Task: estimate the CHGNet 0.3.0 (machine-learned potential) result for alpha-NiS [P63/mmc].
Answer: mean atomic volume 13.3 Å³ per atom
In experiments on NiS (P63/mmc), the volume is 13.71 Å³/atom (300 K, diffraction).

Q: What does rev-vdW-DF2 give for CrGaS2Cl2 [Pmm2]?
A: The mean atomic volume is 20.3 Å³ per atom.

Task: estimate the DFT-PBEsol result for Sc4Al3N7 [R-3m].
Answer: mean atomic volume 10.0 Å³ per atom

Q: What does DFT-PBEsol give for Cs2InTlH6 [Fm-3m]?
A: The mean atomic volume is 17.7 Å³ per atom.

Q: What does DFT-PBE give for TiMoN [I-4m2] (+0.8% (001) biaxial strain)?
A: The mean atomic volume is 12.2 Å³ per atom.

Q: What does SevenNet-0 (machine-learned potential) give for La2NiTi3O10 [I-4m2] (+1.5% biaxial strain in the (110) plane)?
A: The mean atomic volume is 12.7 Å³ per atom.

Task: estimate the DFT-PBE result for Li2Br3 [R-3c] (at p = 2 GPa).
Answer: mean atomic volume 22.3 Å³ per atom

Q: What does MACE-MPA-0 (machine-learned potential) give for In2AlAs2Sb [P3m1]?
A: The mean atomic volume is 29.3 Å³ per atom.

Task: estimate the WC result for PbTi2GeO6 [P4mm].
Answer: mean atomic volume 12.9 Å³ per atom

Q: What does rev-vdW-DF2 give for AuScAsCl [P3m1]?
A: The mean atomic volume is 25.0 Å³ per atom.

Task: estimate the DFT-PBEsol result for Ca2ZnGe3H2 [Pm] (+0.8% (100) biaxial strain).
Answer: mean atomic volume 17.7 Å³ per atom

Q: What does DFT-PBE give for Sm4Fe3B5 [C2/m]?
A: The mean atomic volume is 16.7 Å³ per atom.

Q: What does GFN1-xTB (tight binding) give for ordered In0.75Al0.25N [C2/m] (uniaxial strain ε = +2% along [001])?
A: The mean atomic volume is 13.5 Å³ per atom.

Q: What does MACE-MPA-0+D3(BJ) (machine-learned potential) give for Sn2SSe3 [P-3m1] (-1.5% biaxial strain in the (0001) plane)?
A: The mean atomic volume is 24.4 Å³ per atom.

Task: estimate the WC result for Ba2ZrTiO6 [P4mm].
Answer: mean atomic volume 13.8 Å³ per atom

Task: estimate the DFT-PBE result for ordered Ge0.5Si0.5O2 [C2].
Answer: mean atomic volume 16.1 Å³ per atom

Task: estimate the SevenNet-l3i5 (machine-learned potential) result for ordered Sn0.25Si0.75O2 [P3].
Answer: mean atomic volume 18.0 Å³ per atom

Q: What does PET-MAD-S 1.6 (machine-learned potential) give for Ge5Si11 [Pm]?
A: The mean atomic volume is 20.9 Å³ per atom.

Q: What does MACE-MPA-0 (machine-learned potential) give for ordered In0.25Al0.75N [P3m1]?
A: The mean atomic volume is 11.9 Å³ per atom.

Q: What does optB88-vdW give for 1T-TiSe2 [P-3m1] (at p = 1.5 GPa)?
A: The mean atomic volume is 21.7 Å³ per atom.
Measurements on TiSe2 (P-3m1) at ambient pressure find a volume of 21.80 Å³/atom (diffraction).

Q: What does DFT-PBEsol give for VPtNi [Pmmm] (-3% (001) biaxial strain)?
A: The mean atomic volume is 12.2 Å³ per atom.

Task: estimate the DFT-PBE result for V4CN3 [P3m1] (at 4.5 GPa).
Answer: mean atomic volume 10.7 Å³ per atom

Task: estimate the CHGNet 0.3.0 (machine-learned potential) result for lead-tin yellow type I (Pb2SnO4) [P42/mbc] (+1.2% (100) biaxial strain).
Answer: mean atomic volume 18.6 Å³ per atom

Q: What does DFT (r2SCAN) give for CsCl-type AuZn?
A: The mean atomic volume is 15.6 Å³ per atom.
In experiments on it, the volume is 16.23 Å³/atom (diffraction).